Computed values

[GGA-PBEsol] Pt3Cd3Ga2 (space group No. 25): ρ = 13.08 g cm⁻³, mean nearest-neighbour (NN) spacing = 2.732 Å, unit cell dimension a = 4.323 Å, b lattice parameter = 5.784 Å, length of lattice vector c = 5.390 Å, mean first-shell distance ⟨R⟩ for the Ga site = 2.770 Å
[MACE-MPA-0 (machine-learned potential)] Co (space group Fm-3m): polycrystalline longitudinal elastic wave velocity vl = 6.215 km/s, polycrystalline shear wave velocity = 3.428 km/s, θD^el = 512.9 K; vs experiment: Debye temperature 410 K (cubic); Co (P63/mmc): longitudinal speed of sound 5.73 km/s (polycrystal), transverse speed of sound 3000 m/s